Calculated properties

| Formula | Space group | Case | Theory | Remark | Result | lab value |
|---|---|---|---|---|---|---|
| Rb3TiF7 | P4/mbm | - | DFT-PBEsol | - | calculated direct band gap 3.213 eV | - |
| InGaAl3N5 | R3m | +1% biaxial strain in the (0001) plane | DFT-r2SCAN | - | electron effective mass 0.23 m0 | - |
| Nb2BiGe2Sb | P4mm | - | DFT-PBEsol | - | enthalpy of formation -0.30 eV/atom | - |
| SnAuNi2 | Pm-3m | - | DFT-PBE | - | enthalpy of formation -0.05 eV/atom | - |
| HfNiSi | F-43m | +1.5% biaxial strain in the (001) plane | DFT-PBE | - | average volume per atom 16.6 Å³/atom | - |
| In2TeSe | Cm | - | revPBE+D3(BJ) | - | calculated VBM–CBM gap 0.28 eV | - |
| ordered PbZr0.5Ti0.5O3 | Imm2 | applied [010]–[001] shear of +1.5% | PET-OMat-S+D3(BJ) (machine-learned potential) | - | strain energy 0.298 meV per atom; τ 0.560 GPa | - |
| ordered CdS0.5Te0.5 | C2/m | - | DFT-PBEsol | - | enthalpy of formation -0.36 eV/atom | - |
| ordered In0.5Ga0.5AlSe3 | Cm | +2.4% isotropic strain within the (001) plane | DFT-r2SCAN | - | strain energy 7.951 meV per atom; average in-plane stress (tensile positive) 1.876 GPa | - |
| tetragonal perovskite AgCsF3 | - | +1.5% isotropic strain within the (001) plane | DFT-PBE | - | out-of-plane strain ε⊥ for the (001) orientation -0.818 % | - |
| vacancy-ordered double perovskite WRb2Cl6 | Fm-3m | -3% isotropic strain within the (111) plane | DFT-r2SCAN | - | calculated VBM–CBM gap 0.00 eV | - |
| Mo3W2NbS6Se6 | P-62m | +1.5% [0001] uniaxial strain | rev-vdW-DF2 | - | strain energy 0.462 meV per atom; σ_uniaxial (tensile > 0) 0.702 GPa | - |
| Bi3AlGa2 | I-4m2 | - | revPBE | - | average volume per atom 34.8 Å³/atom | - |
| ScAlO3 perovskite | Pnma | - | MACE-MPA-0 (machine-learned potential) | - | ΔE relative to R3 -66.48 meV per atom | - |
| ScFe4AlN2 | P-6m2 | - | MACE-MPA-0 (machine-learned potential) | not the ground state; without LO-TO splitting | ω_max(Γ) 444 cm^-1 | - |
| rocksalt magnesium sulfide | - | -1.5% [001] uniaxial strain | DFT-PBEsol | - | average volume per atom 17.2 Å³/atom | unstrained MgS (Fm-3m): volume = 17.61 Å³/atom (diffraction) |
| AlZn2CuSe4 | I-42m | - | DFT-PBE | without LO-TO splitting | ω_max(Γ) 333 cm^-1 | - |
| SnGe2Te3 | Cm | - | DFT-PBE | - | enthalpy of formation -0.14 eV/atom | - |
| HgBiO2 | P4mm | at 8 GPa | DFT-r2SCAN | - | DOS within ~0.2 eV of EF 0.842 states/eV per atom; mean Fermi velocity ⟨vF⟩ 1.951 10⁵ m/s | - |
| Nb2GeAs | P63/mmc | - | MACE-MPA-0 (machine-learned potential) | doubtful: it relaxed to a cell whose proportions differ from the given one's by over 8% | average volume per atom 18.0 Å³/atom | - |
| tin telluride (SnTe) | - | atomically thin sheet, -1.5% in-plane uniaxial strain perpendicular to the shortest lattice vector | RPBE | doubtful: the k-points may have missed a band edge, or a crossing of bands | calculated VBM–CBM gap 0.50 eV | - |
| AlOCl | Pmmn | - | rev-vdW-DF2 | - | average volume per atom 14.9 Å³/atom | volume = 16.71 Å³/atom (diffraction) |
| Al2NP | P3m1 | - | DFT (LDA) | - | average volume per atom 14.6 Å³/atom | - |
| calcium chloride (CaCl2) | - | atomically thin sheet, -3% in-plane uniaxial strain perpendicular to the shortest lattice vector | DFT (LDA) | - | CBM depth below vacuum 2.81 eV | - |